Simulation summary

Crystal; Space group; System; Method; Remark; Result; experiment
Ga-I(010) slab; -; thickness t = 7.6 Å; DFT-PBEsol; -; density of states within about 0.2 eV of the Fermi level 0.578 states/eV per atom; -
half-Heusler HfNiSi(110) slab; -; thickness t = 6.1 Å; PET-OMat-S (machine-learned potential); -; surface energy 2.20 J/m²; -
ordered Al0.5Ga0.5Cl3; -; Pb replacing Ga (Pb_Ga) in a sheet, 1-in-4 replacement; PBE0@PBE; -; ionization potential 7.70 eV; -
VN; -; (11-20) film, about 8 Å thick, with W for the outermost V; RPBE; doubtful; work function 4.68 eV; -
Sn3GeF8; C2; -; PET-MAD-S 1.6 (machine-learned potential); -; "shear modulus (Hill average) 6.58 GPa; Young's modulus (Hill average) 17.22 GPa; highest zone-centre vibration of the computed cell 494.8 cm⁻¹; energy of mixing from SnF2 and GeF2 in the P41212 structure -1.286 meV/atom; Poisson's ratio (Hill average) 0.308; longitudinal speed of sound in a polycrystal 2.275 km/s"; -
Mg3P2; Pn-3m, no. 224; -; DFT (r2SCAN); -; lattice constant a 5.982 Å; a = 5.92 Å (diffraction)
c-BN(110) slab; -; thickness t = 12.8 Å; DFT-PBEsol; -; electron affinity 4.30 eV; BN (cubic, F-43m): electron affinity -0.3 eV
NbMoAl10; P312, no. 149; neutral Al vacancy defect (Vac_Al) (site 5 of 5), cell size N_atoms = 36; DFT (r2SCAN); -; density of states within about 0.4 eV of the Fermi level 0.467 states/eV per atom; -
MgInAl10; C2/m; -; DFT-PBE; -; volume 17.8 Å³ per atom; -
TaWN2; Pmm2, no. 25; neutral Ta vacancy defect (Vac_Ta) (site 1 of 2), 24-atom supercell, referenced to the pure elements; DFT (r2SCAN); -; defect formation energy 0.48 eV; -
ordered Ge1.5Si1.5N4; R3, no. 146; neutral N vacancy defect (Vac_N) (next to 2 Ge and 1 Si), cell size N_atoms = 28; DFT-PBEsol; doubtful: the moment doesn't fit the electron count, so bands are partly filled on this k-mesh; "net spin moment of the cell 0.854 μB; largest spin moment on one atom 0.156 μB"; -
W2NbS4Se2; Cm, no. 8; free-standing 2D crystal, 2 monolayers; PBE+D3(BJ); -; "mean distance to the nearest neighbour 2.444 Å; height between the outermost atoms 9.443 Å; mean spacing of the layers 6.066 Å"; -